Simulation summary

GGA-PBEsol predicts that ordered Cd0.5Zn0.5O (space group P3m1, trigonal) (ε_biax = +2% in the (0001) plane) has a volume of 14 Å³ per atom.
r²SCAN predicts that C15 LaPt2 (space group Fd-3m) has a density of states within about 0.2 eV of the Fermi level of 0.380 states/eV per atom, a shear modulus (Hill average) of 61.08 GPa, a Young's modulus (Hill average) of 161.7 GPa, an elastic constant C11 of 216.8 GPa, an elastic constant C12 of 120.8 GPa and an elastic constant C44 of 71.75 GPa.
Measurements on NaAsF6 (R-3) find a = 5.336, c = 13.979 Å (powder XRD). GGA-PBE gives rhombohedral NaAsF6 (space group R-3, rhombohedral) (remark: doubtful) a lattice constant a of 7.639 Å, a lattice constant c of 6.623 Å and a mean distance from the Na site to its 12 nearest neighbours of 2.830 Å.
PET-OMat-S (machine-learned potential) gives Ir2Ni6TiSi3 (iridium nickel titanium silicide) (space group Pm, monoclinic) a formation energy of -0.5 eV per atom.
DFT-LDA predicts that MgZrAgTl (space group F-43m) has a formation energy of -0.1 eV per atom.
MACE-MPA-0 (machine-learned potential) predicts that GeSi5C5Sn (space group Cm, monoclinic) has a volume of 13 Å³ per atom.
MACE-MPA-0 (machine-learned potential) predicts that Co7PtPd6 (space group P4/mmm) has a volume of 13 Å³ per atom.
PET-OMat-S (machine-learned potential) gives Ca2ZrPbO6 (calcium zirconium lead oxide) (space group P4/mmm, tetragonal) a volume of 15 Å³ per atom.
EAM (force field) predicts that TaW2Mo (space group Pmmm) has a shear modulus (Hill average) of 121.5 GPa, a Young's modulus (Hill average) of 315.7 GPa, a Poisson's ratio (Hill average) of 0.299, a longitudinal speed of sound in a polycrystal of 5.081 km/s, a transverse speed of sound in a polycrystal of 2.718 km/s and an elastic Debye temperature of 356.7 K.
r²SCAN predicts that the Hf-V-Re compound HfVRe (space group Imma, orthorhombic) (remark: doubtful: it includes the strain energy of another functional's geometry) has a formation energy of -0.5 eV per atom.
GGA-PBE predicts that ordered AsSbS1.5Te1.5 (space group Cm, monoclinic) (remark: doubtful: it includes the strain energy of another functional's geometry) has a formation energy of -0.1 eV per atom.
SCAN gives K4ZnP2 (potassium zinc phosphide) (space group R-3m, rhombohedral) (shear strain of +1.5% between the [0001] and [1-100] directions) (remark: doubtful) a hole mass (harmonic mean over directions) of 2.719 m_e.
GGA-PBEsol gives Cs4MgAs2Cl12 (space group R-3m) (+0.5% biaxial strain in the (10-10) plane) (remark: doubtful) a hole mass (harmonic mean over directions) of 1.892 m_e.
PET-OMat-S (machine-learned potential) gives FeCoB (space group Cm) a bulk modulus of 241 GPa.
GGA-PBE predicts that Mo (under 10 GPa) has a density of states within about 0.2 eV of the Fermi level of 0.612 states/eV per atom and a mean Fermi velocity of 8.128 10⁵ m/s.
MACE-MPA-0 (machine-learned potential) predicts that PdNi7Si8 (palladium nickel silicide) (space group Pm, monoclinic) (ε_biax = -0.5% in the (010) plane) has an energy relative to the unstrained cell of 0.247 meV/atom and a mean in-plane stress, positive in tension of -0.621 GPa.